## Sc5RuGa4 (space group P4/mmm)
DFT (r2SCAN) results
shear modulus: 44.9 GPa
Young's modulus: 116 GPa
Poisson ratio: 0.30
density: 5.53 g/cm³
hydrostatic bulk modulus: 93.4 GPa
universal anisotropy index: 3.2

## Li2Mn3I8 (space group R-3m)
r²SCAN+U+rVV10 shifted to the HSE06 gap results
onset of direct absorption at 1 per μm: 3.89 eV
calculated onset above band gap: 0.40 eV
onset of direct absorption at 10 per μm: 4.41 eV
direct absorption at 589 nm: 0.00 per μm
efficiency of an ideal solar cell 0.5 μm thick by direct absorption: 0.2 %

## Li2Mg[B6O7(OH)6]2·2H2O (space group P-1)
r²SCAN+rVV10 results
energy above hull: 0.0 meV/atom
cohesive energy: 5.38 eV/atom
density: 2.08 g/cm³

## NaTiF4 (space group Pbcn)
r²SCAN+U results
hole mass (along b): 9.4 m_e

## Li2TlNbS4 (space group I-42m)
DFT (r2SCAN) results
mean Bader charge (Li): 0.90 e
mean Bader charge (Tl): 0.66 e
mean Bader charge (Nb): 1.97 e
mean Bader charge (S): -1.11 e

## Fe2IrGa (space group P4/mmm)
DFT (r2SCAN) results
colour CIELAB (L*): 83
colour CIELAB (a*): -4
colour CIELAB (b*): 10
colour CIELAB (C*): 10

## HfNi2As (space group P63/mmc)
DFT (r2SCAN) results
wavelength (dip in reflectance): 460 nm
reflectance (dip in reflectance): 40 %

## Sr2Au2Al (space group C2/m)
DFT (r2SCAN) results
wavelength (dip in reflectance): 480 nm
reflectance (dip in reflectance): 53 %

## LiWP2O7 (space group P21)
r²SCAN+U results
net magnetic moment: 0.27 μB per atom

## CaMg14CoO16 (space group Pmmm)
hybrid DFT (HSE06) results
calculated band gap: 4.64 eV

## KPt5 (space group P6/mmm)
DFT (r2SCAN) results
states at the Fermi level per eV per atom of its element (Pt 5d): 0.80

## Ba2MnTiS6 (space group R-3m)
DFT (r2SCAN) results
mean field temperature: 36 K
Curie Weiss temperature: -6.3 K

## CuMgPtO4 (space group Imma)
r²SCAN+U results
quadrupole coupling size (Mg): 1.48 MHz
highest NQR line (Mg): 0.405 MHz

## KYb2F7 (space group Cmmm)
hybrid DFT (HSE06) results
calculated band gap: 6.51 eV

## MnRh2TeO8 (space group P2/m)
r²SCAN+U results
density: 6.72 g/cm³

## Sc2ZrSnN (space group P4/mmm), Mössbauer hyperfine parameters of 119Sn
DFT (r2SCAN) results
isomer shift against CaSnO3 or SnO2 (Sn): 1.54 mm/s
quadrupole splitting (Sn): -0.15 mm/s
field gradient Vzz (Sn): 1.87 ×10²¹ V/m²
field gradient's asymmetry (Sn): 0.00

## Pd6SiBi2 (space group Immm)
DFT (r2SCAN) results
field gradient Vzz (Si): 1.43 ×10²¹ V/m²
field gradient's asymmetry (Si): 0.71
field gradient Vzz (Bi): 27.3 ×10²¹ V/m²
field gradient's asymmetry (Bi): 0.95
quadrupole coupling size (Bi): 279 MHz
highest NQR line (Bi): 42.9 MHz

## LiAgPtCl6 (space group P-31c)
DFT (r2SCAN) results
field gradient Vzz (Li): 0.017 ×10²¹ V/m²
field gradient's asymmetry (Li): 0.00
quadrupole coupling size (Li): 0.017 MHz
highest NQR line (Li): 0.008 MHz
field gradient Vzz (Ag): -2.23 ×10²¹ V/m²
field gradient's asymmetry (Ag): 0.00

## K2AgGeBr6 (space group P21/c)
r²SCAN+rVV10 results
plasma frequency: 2.02 eV
rms Fermi velocity: 5.18 ×10⁵ m/s
resistivity times mean free path: 62.9 ×10⁻¹⁶ Ω m²
lowest plasma frequency: 1.88 eV
highest plasma frequency: 2.15 eV
resistivity times mean free path along best axis: 59.6 ×10⁻¹⁶ Ω m²

## LaZr2Ni9 (space group R-3m)
DFT (r2SCAN) results
elastic constant (C11): 259 GPa
elastic constant (C12): 128 GPa
elastic constant (C13): 111 GPa
elastic constant (C33): 279 GPa
elastic constant (C44): 58.1 GPa
elastic constant (C14): 10.6 GPa

## K2VTe3O12 (space group R-3m)
DFT (r2SCAN) results
calculated band gap: 0.66 eV

## SrPtN (space group P42/mmc)
DFT (r2SCAN) results
mean Bader basin volume (Sr): 17.4 Å³
mean Bader basin volume (Pt): 26.2 Å³
mean Bader basin volume (N): 12.8 Å³

## HoLu2N3 (space group P-3m1)
DFT (r2SCAN) results
distance to the next valence band: 0.00 eV

## FeRh6Al (space group C2/m)
DFT (r2SCAN) results
plasma frequency: 2.46 eV
rms Fermi velocity: 2.02 ×10⁵ m/s
resistivity times mean free path: 18.6 ×10⁻¹⁶ Ω m²
lowest plasma frequency: 2.24 eV
highest plasma frequency: 2.61 eV
resistivity times mean free path along best axis: 16.5 ×10⁻¹⁶ Ω m²

## C16H12K2O6 (space group P21/c)
r²SCAN+rVV10 results
shear modulus: 9.7 GPa
Young's modulus: 25.5 GPa
Poisson ratio: 0.32
density: 1.67 g/cm³
hydrostatic bulk modulus: 17.6 GPa
universal anisotropy index: 4.6

## Y2Cu2Se (space group R-3m)
DFT (r2SCAN) results
field gradient Vzz (Y): -4.33 ×10²¹ V/m²
field gradient's asymmetry (Y): 0.00
field gradient Vzz (Cu): 4.37 ×10²¹ V/m²
field gradient's asymmetry (Cu): 0.00
quadrupole coupling size (Cu): 23.3 MHz
highest NQR line (Cu): 11.6 MHz

## YMnGe (space group P4/nmm)
DFT (r2SCAN) results
volume: 20.0 Å³ per atom
experiment: YMnGe (Pnma): volume = 19.69 Å³/atom (diffraction)

## ScHf3 (space group Pmmn)
DFT (r2SCAN) results
absorption of a small sphere in water (400 to 700 nm): 12 μm²/μm³
absorption of a small sphere in water (700 to 1350 nm): 5.4 μm²/μm³

## La4RuIr (space group C2/c)
DFT (r2SCAN) results
states at Fermi level with spin-orbit coupling: 0.81 per eV per atom
cohesive energy with spin-orbit coupling: 5.11 eV/atom

## Ca4As2N (space group I4/mmm)
DFT (r2SCAN) results
colour CIELAB (L*): 42
colour CIELAB (a*): -4
colour CIELAB (b*): -18
colour CIELAB (C*): 18

## CaPtP (space group I41md)
DFT (r2SCAN) results
formation energy: -1.27 eV per atom

## Er2O2S (space group P-3m1)
DFT (r2SCAN) results
quadrupole coupling size (S): 3.02 MHz
highest NQR line (S): 1.51 MHz